First-principles data

When Ca2GaIn intermetallic (space group Amm2, orthorhombic) is calculated with PET-OMAD-S (machine-learned potential), the B0 is 34 GPa.

When GaAlNP (space group Pmc21, orthorhombic) is calculated with DFT (PBEsol), the B0 is 122 GPa.

We ran DFT-LDA on the sodium cadmium telluride Na2Cd3Te4 (space group P-43m, cubic) and found that its B0 is 34 GPa.

We ran optB88-vdW on the yttrium boride YB6 (space group Pm-3m, cubic) and found that its B0 is 172 GPa. In experiments on it, the bulk modulus is 165.9 GPa (cubic CaB6-type, 300 K, synchrotron X-ray diffraction in diamond anvil cell).

We ran PET-MAD-S 1.6 (machine-learned potential) on the magnesium mercury zinc selenide MgHgZn3Se5 (space group R3m, rhombohedral) and found that its B0 is 54 GPa.

When V2SiN2S2 (space group P-6m2, hexagonal) is calculated with DFT (PBE), the B0 is 184 GPa.

We ran SevenNet-0 (machine-learned potential) on the tin silicide SnSi7 (space group P-4m2, tetragonal) and found that its B0 is 78 GPa.

When Ca2TiSnO6 (space group Fm-3m) is calculated with LAK (remark: doubtful: the cell is unstable against strain in DFT), the B0 is 181 GPa.

We ran SevenNet-0 (machine-learned potential) on K2ZnZrSe4 (space group F-43m) and found that its B0 is 69 GPa.

When the strontium hafnium niobium oxide Sr2HfNbO6 (space group P4/mmm, tetragonal) is calculated with r2SCAN meta-GGA, the B0 is 181 GPa.

When the indium gallium antimonide In2GaSb3 (space group P3m1, trigonal) is calculated with MACE-MPA-0 (machine-learned potential), the B0 is 43 GPa.

When the mercury zinc selenide HgZnSe2 (space group P63mc, hexagonal) is calculated with PET-OMat-S (machine-learned potential), the B0 is 47 GPa.

We ran PET-OMat-S (machine-learned potential) on SnGe4S2Se3 (space group R3m, rhombohedral) and found that its B0 is 34 GPa.

When the tungsten nitride WN (space group P63mc, hexagonal) is calculated with DFT (PBE), the B0 is 301 GPa. When WN (P-6m2) is measured, the bulk modulus is 383 GPa.

When Ba2SrRu3O9 (space group P4/mmm) is calculated with MACE-MPA-0 (machine-learned potential), the B0 is 162 GPa.

When InAlN2 (space group P3m1) is calculated with r2SCAN meta-GGA, the B0 is 169 GPa.